Simulation summary

PET-OMAD-S (machine-learned potential) run on NaInS2 (space group C2/m) finished: Voigt–Reuss–Hill shear modulus = 29.21 GPa, Young's modulus (Voigt–Reuss–Hill average) = 72.79 GPa, ν_VRH = 0.246, longitudinal sound velocity vl (polycrystalline) = 4.636 km/s, polycrystalline transverse sound velocity = 2.690 km/s, Debye temperature from elastic wave velocities = 323.3 K
PBEsol run on fluorite-type cobalt disilicide (space group Fm3̄m) finished: average volume per atom = 12.5 Å³ per atom; vs lab value: volume 12.87 Å³/atom (diffraction)